In5NP2As2 (R3m), at 4 GPa
functional: r²SCAN
a-axis lattice constant: 4.035 Å
unit-cell edge length c: 49.83 Å
theoretical density: 5.672 g/cm3
mean nearest-neighbour (NN) spacing: 2.426 Å
d_min(In–first shell): 2.144 Å
maximum distance from In to its first-shell neighbors: 2.582 Å

kesterite CZTSe, -1% uniaxial strain along [001]
functional: r²SCAN
a-axis lattice constant: 5.720 Å
unit-cell edge length c: 11.27 Å
theoretical density: 5.647 g/cm3
mean nearest-neighbour (NN) spacing: 2.438 Å
d_min(Se–first shell): 2.409 Å
maximum distance from Se to its first-shell neighbors: 2.583 Å
lab value: unstrained Cu2ZnSnSe4 (I-4): density 5.643 g/cm³ (calculated from measured lattice parameters); unstrained Cu2ZnSnSe4 (tetragonal, I-4): a = 5.688 Å

Ag1 Mg4 Sc1 (P4/mmm, No. 123)
functional: r²SCAN
a-axis lattice constant: 3.310 Å
unit-cell edge length c: 11.63 Å
theoretical density: 3.259 g/cm3
mean nearest-neighbour (NN) spacing: 2.988 Å

AlB3N4 (P-4m2), at 3 GPa
functional: r²SCAN
a-axis lattice constant: 2.662 Å
unit-cell edge length c: 7.744 Å
theoretical density: 3.492 g/cm3
mean nearest-neighbour (NN) spacing: 1.621 Å
d_min(B–first shell): 1.593 Å
maximum distance from B to its first-shell neighbors: 1.602 Å

Ag1 Au2 (Immm, No. 71)
functional: r²SCAN
a-axis lattice constant: 2.903 Å
b: 4.138 Å
unit-cell edge length c: 8.719 Å
theoretical density: 15.91 g/cm3
mean nearest-neighbour (NN) spacing: 2.899 Å

Au1 Lu1 O1 S1 (Cmme, No. 67)
functional: r²SCAN
a-axis lattice constant: 5.471 Å
b: 5.500 Å
unit-cell edge length c: 9.068 Å
theoretical density: 10.23 g/cm3
mean nearest-neighbour (NN) spacing: 2.313 Å

Co1 Ni2 Ru2 (C2/m, No. 12)
functional: PBEsol
a-axis lattice constant: 4.475 Å
b: 2.586 Å
unit-cell edge length c: 10.36 Å
theoretical density: 10.60 g/cm3
mean nearest-neighbour (NN) spacing: 2.504 Å
average distance between Co and its 12 nearest neighbours: 2.518 Å

Ag1 O5 Se2 (C2/c, No. 15)
functional: r²SCAN+D3(BJ)
a-axis lattice constant: 12.37 Å
b: 5.585 Å
unit-cell edge length c: 7.470 Å
theoretical density: 4.746 g/cm3
mean nearest-neighbour (NN) spacing: 1.748 Å
angle β between the conventional lattice vectors a and c: 110.3 °

Cd2 Mg1 O3 S1 Zn1 (Pm, No. 6)
functional: HSE06
a-axis lattice constant: 5.643 Å
b: 3.592 Å
unit-cell edge length c: 6.242 Å
theoretical density: 5.178 g/cm3
mean nearest-neighbour (NN) spacing: 2.078 Å
angle β between the conventional lattice vectors a and c: 91.20 °

Nb3MoCo2 (Fmm2)
functional: r²SCAN
a-axis lattice constant: 4.931 Å
b: 8.582 Å
unit-cell edge length c: 8.499 Å
theoretical density: 9.097 g/cm3
mean nearest-neighbour (NN) spacing: 2.543 Å

Al1 B2 N3 (P-4m2, No. 115), +1.5% biaxial strain in the (001) plane
functional: HSE06
a-axis lattice constant: 2.740 Å
unit-cell edge length c: 11.74 Å
theoretical density: 3.415 g/cm3
mean nearest-neighbour (NN) spacing: 1.669 Å
d_min(Al–first shell): 1.817 Å
maximum distance from Al to its first-shell neighbors: 1.826 Å

TaPd2 (Immm), +2.4% biaxial strain in the (001) plane
functional: r²SCAN
a-axis lattice constant: 2.943 Å
b: 3.933 Å
unit-cell edge length c: 8.283 Å
theoretical density: 13.64 g/cm3
mean nearest-neighbour (NN) spacing: 2.757 Å
d_min(Ta–first shell): 2.765 Å
lab value: TaPd2 (Immm): a = 2.896, b = 3.79, c = 8.397 Å (diffraction, on the paper's own axes)

Ca2 Li1 N1 Se1 (P4/mmm, No. 123)
functional: r²SCAN
a-axis lattice constant: 4.795 Å
unit-cell edge length c: 4.009 Å
theoretical density: 3.244 g/cm3
mean nearest-neighbour (NN) spacing: 2.386 Å
average distance between N and its 2 nearest neighbours: 2.005 Å

thortveitite (scandium disilicate), -1.2% biaxial strain in the (001) plane
functional: r²SCAN
a-axis lattice constant: 6.435 Å
b: 8.397 Å
unit-cell edge length c: 4.737 Å
theoretical density: 3.428 g/cm3
mean nearest-neighbour (NN) spacing: 1.704 Å
d_min(O–first shell): 1.605 Å
lab value: Sc2Si2O7 (C2/m): a = 6.503, b = 8.498, c = 4.682 Å (structure refinement, on the paper's own axes); unstrained Sc2Si2O7 (thortveitite, C2/m): density 3.3 g/cm³

Au2 Ca1 Pt1 (P4/mmm, No. 123)
functional: r²SCAN
a-axis lattice constant: 4.192 Å
unit-cell edge length c: 4.158 Å
theoretical density: 14.30 g/cm3
mean nearest-neighbour (NN) spacing: 2.952 Å

Cu2 Ga1 In1 Se4 (I-4, No. 82)
functional: r²SCAN
a-axis lattice constant: 5.701 Å
unit-cell edge length c: 11.40 Å
theoretical density: 5.622 g/cm3
mean nearest-neighbour (NN) spacing: 2.441 Å

C1 Ge2 Pb1 Si2 (P3m1, No. 156), +3% biaxial strain in the (11-20) plane
functional: r²SCAN
a-axis lattice constant: 3.940 Å
unit-cell edge length c: 9.746 Å
theoretical density: 5.446 g/cm3
mean nearest-neighbour (NN) spacing: 2.227 Å
d_min(C–first shell): 1.886 Å
maximum distance from C to its first-shell neighbors: 1.886 Å

Cd1 In4 O8 Zn1 (R3m, No. 160), +0.8% biaxial strain in the (0001) plane
functional: HSE06
a-axis lattice constant: 6.499 Å
unit-cell edge length c: 15.33 Å
theoretical density: 6.797 g/cm3
mean nearest-neighbour (NN) spacing: 2.120 Å
d_min(In–first shell): 2.097 Å
maximum distance from In to its first-shell neighbors: 2.226 Å

Cs3 Mo1 Na1 O8 W1 (P3m1, No. 156), -0.5% biaxial strain in the (0001) plane
functional: r²SCAN
a-axis lattice constant: 6.318 Å
unit-cell edge length c: 8.256 Å
theoretical density: 4.827 g/cm3
mean nearest-neighbour (NN) spacing: 2.093 Å
d_min(Mo–first shell): 1.755 Å
maximum distance from Mo to its first-shell neighbors: 1.778 Å

Nb2 Sb3 Ta1 (Imm2, No. 44), at 6 GPa
functional: r²SCAN
a-axis lattice constant: 3.685 Å
b: 3.687 Å
unit-cell edge length c: 36.00 Å
theoretical density: 9.944 g/cm3
mean nearest-neighbour (NN) spacing: 2.758 Å
d_min(Sb–first shell): 2.753 Å

Sb2 Se2 Te1 (R3m, No. 160), -1.2% uniaxial strain along [1-100]
functional: r²SCAN+D3(BJ)
a-axis lattice constant: 4.079 Å
unit-cell edge length c: 29.66 Å
theoretical density: 6.118 g/cm3
mean nearest-neighbour (NN) spacing: 2.891 Å
d_min(Te–first shell): 2.950 Å
maximum distance from Te to its first-shell neighbors: 2.954 Å
lab value: unstrained Sb2 Se2 Te1 (R3m): a = 4.112, c = 29.495 Å (diffraction)

Ge5 S1 Se2 Te2 (R3m, No. 160)
functional: r²SCAN
a-axis lattice constant: 4.004 Å
unit-cell edge length c: 53.64 Å
theoretical density: 5.406 g/cm3
mean nearest-neighbour (NN) spacing: 2.681 Å
d_min(Te–first shell): 2.768 Å
maximum distance from Te to its first-shell neighbors: 3.293 Å

Al2 O9 Sr3 Ti1 (P-3m1, No. 164), +1% biaxial strain in the (0001) plane
functional: r²SCAN
a-axis lattice constant: 5.473 Å
unit-cell edge length c: 6.607 Å
theoretical density: 4.928 g/cm3
mean nearest-neighbour (NN) spacing: 2.072 Å
d_min(Al–first shell): 1.907 Å
maximum distance from Al to its first-shell neighbors: 1.914 Å

B1 Lu1 (P21/m, No. 11)
functional: r²SCAN
a-axis lattice constant: 3.439 Å
b: 3.152 Å
unit-cell edge length c: 6.344 Å
theoretical density: 9.321 g/cm3
mean nearest-neighbour (NN) spacing: 2.123 Å
average distance between Lu and its 6 nearest neighbours: 2.610 Å

W2Nb (Cmcm), +2.4% biaxial strain in the (100) plane
functional: r²SCAN
a-axis lattice constant: 3.148 Å
b: 13.97 Å
unit-cell edge length c: 4.643 Å
theoretical density: 14.98 g/cm3
mean nearest-neighbour (NN) spacing: 2.760 Å
d_min(Nb–first shell): 2.805 Å

Al1 Ru3 Ti2 (P4/mmm, No. 123)
functional: r²SCAN
a-axis lattice constant: 3.047 Å
unit-cell edge length c: 9.065 Å
theoretical density: 8.402 g/cm3
mean nearest-neighbour (NN) spacing: 2.620 Å
d_min(Al–first shell): 2.626 Å
maximum distance from Al to its first-shell neighbors: 2.626 Å

C4 Nb1 Si2 Ta1 (P3m1, No. 156), -2.4% uniaxial strain along [11-20]
functional: r²SCAN
a-axis lattice constant: 3.212 Å
unit-cell edge length c: 11.04 Å
theoretical density: 6.458 g/cm3
mean nearest-neighbour (NN) spacing: 1.947 Å
d_min(Nb–first shell): 2.035 Å
maximum distance from Nb to its first-shell neighbors: 2.210 Å

HfS (P63/mmc)
functional: r²SCAN
a-axis lattice constant: 3.331 Å
unit-cell edge length c: 7.059 Å
theoretical density: 10.31 g/cm3
mean nearest-neighbour (NN) spacing: 2.610 Å
average distance between S and its 6 nearest neighbours: 2.610 Å

TiIrPtNi (Pmmm)
functional: r²SCAN
a-axis lattice constant: 3.662 Å
b: 3.813 Å
unit-cell edge length c: 3.904 Å
theoretical density: 15.04 g/cm3
mean nearest-neighbour (NN) spacing: 2.643 Å

MgHgS2 (P3m1), +2.25% uniaxial strain along [1-100]
functional: HSE06
a-axis lattice constant: 4.173 Å
unit-cell edge length c: 13.20 Å
theoretical density: 4.901 g/cm3
mean nearest-neighbour (NN) spacing: 2.495 Å
d_min(S–first shell): 2.453 Å
maximum distance from S to its first-shell neighbors: 2.573 Å

Ge2 Pb1 Si1 (C2/m, No. 12)
functional: r²SCAN
a-axis lattice constant: 13.98 Å
b: 4.145 Å
unit-cell edge length c: 7.301 Å
theoretical density: 6.057 g/cm3
mean nearest-neighbour (NN) spacing: 2.484 Å
angle β between the conventional lattice vectors a and c: 99.51 °

C2HgN2S2 (C2/m)
functional: HSE06+D3
a-axis lattice constant: 10.90 Å
b: 4.060 Å
unit-cell edge length c: 6.563 Å
theoretical density: 3.636 g/cm3
mean nearest-neighbour (NN) spacing: 1.482 Å
angle β between the conventional lattice vectors a and c: 95.08 °
lab value: a = 10.878, b = 4.042, c = 6.435 Å (single crystal, single-crystal diffraction, on the paper's own axes), density 3.71 g/cm³